AgKCs₂F₆ in Fm-3m, No. 225; HSEsol; volume 19.0 Å³/atom; vs experimental value: volume 19.31 Å³/atom (diffraction)
CdLiAs in P6₃mc, No. 186; MS-B86bl; volume 20.8 Å³/atom
Ni₂LuYSb₂ in P-4m2, No. 115, periodic 2/2 multilayer; DFT (r2SCAN); volume 20.6 Å³/atom
InAl5 in Pmmm; DFT (r2SCAN); volume 17.7 Å³/atom